Within HSE12s+SOC, Hf2S in P63/mmc (ε_biax = +1.2% in the (10-10) plane) is found to have a mean atomic volume of 19.7 Å³/atom.
InAl2NP2 in P3m1 (under an applied pressure of 16 GPa) was studied in PET-OMat-S (machine-learned potential), where its mean atomic volume equals 16.7 Å³/atom.
Experimentally, SrCl2 (Fm-3m) has a volume of 28.23 Å³/atom (diffraction). fluorite-type SrCl2 in Fm-3m was studied in rVV10, where its mean atomic volume equals 28.4 Å³/atom.
Within MACE-MPA-0 (machine-learned potential), Al2In2N2PAs in Pmm2 (remark: doubtful: it relaxed to a cell whose proportions differ from the given one's by over 8%) is found to have a mean atomic volume of 17.6 Å³/atom.
CaScSb in P4/nmm was studied in AM05+SOC, where its mean atomic volume equals 26.6 Å³/atom.
Within DFT (PBEsol), Cu3S2 in R32 is found to have a mean atomic volume of 14.6 Å³/atom.
Li2SiSe3 in Cc was studied in DFT (PBEsol), where its mean atomic volume equals 22.4 Å³/atom.
Within DFT-LDA, Ti6Ga2C in P4/mmm (uniaxially strained by -1% along [001]) is found to have a mean atomic volume of 14.2 Å³/atom.
Within DFT (PBEsol), full-Heusler Co2FeAl (ε_biax = -3% in the (001) plane) is found to have a mean atomic volume of 10.9 Å³/atom.
Within DFT (r2SCAN), VTiRh6 in P4/mmm is found to have a mean atomic volume of 13.7 Å³/atom.
Within DFT (r2SCAN), Ga4Si in I4/m is found to have a mean atomic volume of 17.3 Å³/atom.
Within SG4, Sn2Ge3Si3 in Cm is found to have a mean atomic volume of 24.1 Å³/atom.
B4PAsSb2 in Pmm2 (under an applied pressure of 2 GPa) was studied in rSCAN, where its mean atomic volume equals 15.0 Å³/atom.
In experiments on unstrained Ir (Fm-3m), the volume is 14.15 Å³/atom (diffraction). fcc Ir in Fm-3m (ε_biax = -1.6% in the (111) plane) was studied in DFT (r2SCAN), where its mean atomic volume equals 13.9 Å³/atom.
La2AuZn in Pm was studied in MACE-MPA-0 (machine-learned potential) (remark: doubtful), where its mean atomic volume equals 27.7 Å³/atom.
Within r²SCAN+rVV10, WAuSe4 in P2/m is found to have a mean atomic volume of 22.8 Å³/atom.